Calculated properties

MACE-MPA-0 (machine-learned potential) run on cadmium tungsten nitride (CdWN₂) [No. 194], same cell size and shape as ZnWN₂ (remark: doubtful: it relaxed to a cell whose proportions differ from the given one's by over 8%) finished: elastic stiffness constant C44 = 51.07 GPa, VRH Poisson's ratio = 0.412, polycrystalline longitudinal sound velocity = 6.880 km s⁻¹, S-wave velocity of the polycrystalline material = 2.655 km s⁻¹, Debye characteristic temperature from elastic data = 413.6 K
PET-OMat-S (machine-learned potential) run on niobium titanium carbide (Nb₄TiC₅) [No. 166] finished: elastic stiffness constant C44 = 185.8 GPa, VRH Poisson's ratio = 0.257, polycrystalline longitudinal sound velocity = 8.330 km s⁻¹, S-wave velocity of the polycrystalline material = 4.765 km s⁻¹, Debye characteristic temperature from elastic data = 704.7 K
r2SCAN meta-GGA run on AuCu3-type YSn₃ [No. 221] finished: elastic stiffness constant C44 = 28.74 GPa, VRH Poisson's ratio = 0.370, polycrystalline longitudinal sound velocity = 3.496 km s⁻¹, S-wave velocity of the polycrystalline material = 1.586 km s⁻¹, Debye characteristic temperature from elastic data = 179.9 K; vs experimental value: Debye temperature = 210 K (calorimetric)
MACE-MPA-0+D3(BJ) (machine-learned potential) run on BaSrCa2P2O [I4mm] finished: elastic stiffness constant C44 = 27.35 GPa, VRH Poisson's ratio = 0.248, polycrystalline longitudinal sound velocity = 5.376 km s⁻¹, S-wave velocity of the polycrystalline material = 3.112 km s⁻¹, Debye characteristic temperature from elastic data = 356.2 K
GGA-PBEsol run on HgZn₃S₃Se [No. 156] finished: elastic stiffness constant C44 = 21.59 GPa, VRH Poisson's ratio = 0.331, polycrystalline longitudinal sound velocity = 4.303 km s⁻¹, S-wave velocity of the polycrystalline material = 2.165 km s⁻¹, Debye characteristic temperature from elastic data = 260.4 K
r2SCAN meta-GGA run on Mg-Zr-Pd compound MgZrPd₂ [No. 225] finished: elastic stiffness constant C44 = 48.83 GPa, VRH Poisson's ratio = 0.366, polycrystalline longitudinal sound velocity = 4.826 km s⁻¹, S-wave velocity of the polycrystalline material = 2.221 km s⁻¹, Debye characteristic temperature from elastic data = 288.0 K
PET-OMat-S (machine-learned potential) run on Sc₅Sb₄Se [No. 87] finished: elastic stiffness constant C44 = 23.80 GPa, VRH Poisson's ratio = 0.273, polycrystalline longitudinal sound velocity = 4.644 km s⁻¹, S-wave velocity of the polycrystalline material = 2.594 km s⁻¹, Debye characteristic temperature from elastic data = 295.7 K
MACE-MPA-0 (machine-learned potential) run on ZrMnSb [P4/nmm] (remark: doubtful: it relaxed to a cell whose proportions differ from the given one's by over 8%) finished: elastic stiffness constant C44 = 36.87 GPa, VRH Poisson's ratio = 0.312, polycrystalline longitudinal sound velocity = 4.495 km s⁻¹, S-wave velocity of the polycrystalline material = 2.352 km s⁻¹, Debye characteristic temperature from elastic data = 291.6 K